Computed values

| Formula | Space group | System | observed | Theory | Remark | Magnetization M [μB/atom] |
|---|---|---|---|---|---|---|
| L12 Pt3Fe | Pm-3m | - | Pt3Fe (disordered fcc, Fm-3m): saturation moment per atom = 1 μB (disordered by cold working, low temperature) | SCAN | not the ground state | 1.19 |
| SrRuO3 | I4/mcm | - | SrRuO3 (orthorhombic perovskite, Pnma): saturation moment per atom = 0.28 μB | RPBE | - | 0.39 |
| tetragonal MnFe2Al | I4/mmm | - | MnFe2Al (Fm-3m): saturation moment per atom = 0.3425 μB (2 K, spontaneous magnetization) | HSEsol | - | 0.00 |
| tetragonal MnCoPt | I4mm | +1.5% (100) biaxial strain | - | DFT (PBEsol) | - | 0.00 |